sphalerite (ZnS), -2% biaxial strain in the (111) plane
functional: HSEsol
theoretical smallest direct gap: 3.268 eV
lab value: unstrained ZnS (zinc blende, F-43m): band gap = 3.68 eV (direct, bulk)

Mg₃Sc₃Au₂ (P6̄2m), on the lattice of Mg3Sc3Rh2
functional: DFT-PBEsol
density of states within about 0.2 eV of the Fermi level: 0.780 states/eV per atom

Zr₄AgAl₃ (Pmmm)
functional: DFT (LDA)
theoretical band gap: 0.00 eV

ZrVRu₂ (P4/mmm)
functional: DFT-PBEsol
energy of formation: -0.34 eV/atom

Bi₂SSe₂ (C2/m)
functional: HSE06+D3(BJ)
volume: 27.1 Å³/atom

Ti₂Ni₃Al (P4/mmm), on the lattice of Ti2Ru3Al
functional: DFT-HSE06
density of states within about 0.2 eV of the Fermi level: 0.581 states/eV per atom

Co₂Ge₂Si (P3̄m1)
functional: DFT-PBEsol
volume: 12.8 Å³/atom

BeTe (F-43m), -1.5% uniaxial strain along [110]
functional: DFT-r2SCAN
volume: 22.5 Å³/atom

Mg₃HgO₄ (Imm2)
functional: DFT-PBEsol
mean electron mass: 0.24 m_e

CoGeN₂ (P6₃/mmc)
functional: DFT-HSE06
elastic constant C33: 624.5 GPa
elastic constant C44: 92.75 GPa
Poisson's ratio (Hill average): 0.348
longitudinal speed of sound in a polycrystal: 6.882 km/s
transverse speed of sound in a polycrystal: 3.326 km/s
elastic Debye temperature: 515.2 K

CdZn3O4 (Pmm2)
functional: DFT-HSE06
theoretical band gap: 1.86 eV
lab value: CdZn3O4 (alloy, P63mc): band gap = 2.46 eV (film, near-band-edge luminescence)

VPt₂ (Cmcm)
functional: PBEsol+DMFT
largest lasting moment of a d shell in the paramagnet: 0.408 μB
largest instantaneous moment of a d shell: 1.917 μB
mass enhancement of the quasiparticles: 1.296